{"formula": "Cs2SnTeO6", "sg": "R3", "xc": "r²SCAN", "E_f [eV atom⁻¹]": -1.60}
{"formula": "AsF4", "sg": "P1", "case": "at 4.5 GPa", "xc": "HSE06+D3(BJ)", "remark": "without LO-TO splitting", "maximum zone-center phonon frequency (no LO-TO splitting) [1/cm]": 782}
{"formula": "SrZn2GaSi", "sg": "I4mm", "xc": "GGA-PBEsol", "remark": "without LO-TO splitting", "maximum zone-center phonon frequency (no LO-TO splitting) [1/cm]": 319}
{"formula": "CrB-type YGe", "case": "uniaxially strained by -3.6% along [100], zero transverse strain", "xc": "optB88-vdW", "DOS near E_F (about ±0.2 eV) [states/eV per atom]": 0.553, "avg. Fermi velocity v_F [10⁵ m/s]": 4.254, "uniaxial stress (+ tensile, − compressive) [GPa]": -5.662}
{"formula": "D03 Fe3Ga", "sg": "Fm-3m", "xc": "r²SCAN", "magnetic moment [μ_B/atom]": 1.92}
{"formula": "Ta2V3Re", "sg": "R-3m", "xc": "HSE", "remark": "without LO-TO splitting", "maximum zone-center phonon frequency (no LO-TO splitting) [1/cm]": 429}
{"formula": "TaPt2Al", "sg": "P4/mmm", "xc": "GGA-PBEsol", "C13 [GPa]": 219.6, "C33 [GPa]": 275.1, "C44 [GPa]": 130.3, "Poisson's ratio (Voigt–Reuss–Hill average)": 0.363, "aggregate compressional wave velocity V_P [km s⁻¹]": 4.456, "S-wave velocity of the polycrystalline material [km s⁻¹]": 2.066}
{"formula": "Ir10NiAg", "sg": "I4/mmm", "xc": "HSEsol", "V/N [Å3/atom]": 13.7}
{"formula": "BaSiN2", "sg": "I-42d", "case": "(110) in-plane biaxial strain of +0.8%", "xc": "SCAN", "V/N [Å3/atom]": 14.5, "measured": "unstrained BaSiN2 (Cmce): volume = 15.09 Å³/atom (150 K, diffraction)"}
{"formula": "infinite-layer SrCuO2", "sg": "P4/mmm", "case": "+2.25% [100] uniaxial strain", "xc": "r²SCAN", "V/N [Å3/atom]": 13.3}
{"formula": "NiPdSi4", "sg": "P4/mmm", "xc": "GGA-PBEsol", "remark": "doubtful", "DOS near E_F (about ±0.4 eV) [states/eV per atom]": 0.308}
{"formula": "ordered MgSe0.5Te0.5", "sg": "R3m", "case": "(0001) in-plane biaxial strain of -2.4%", "xc": "GGA-PBEsol", "lowest Γ-point phonon frequency excluding acoustic modes (imaginary reported as negative) [1/cm]": 39.74}